DFT-PBE predicts that wurtzite LiI (remark: without LO-TO splitting) has a maximum zone-center phonon frequency (no LO-TO splitting) of 306 cm⁻¹. Measurements on LiI (Fm-3m) find a highest zone-centre phonon of 144 cm⁻¹ (film, far-infrared transmission).
SevenNet-l3i5 (machine-learned potential) gives D03 Fe3Si (remark: without LO-TO splitting) a maximum zone-center phonon frequency (no LO-TO splitting) of 322 cm⁻¹.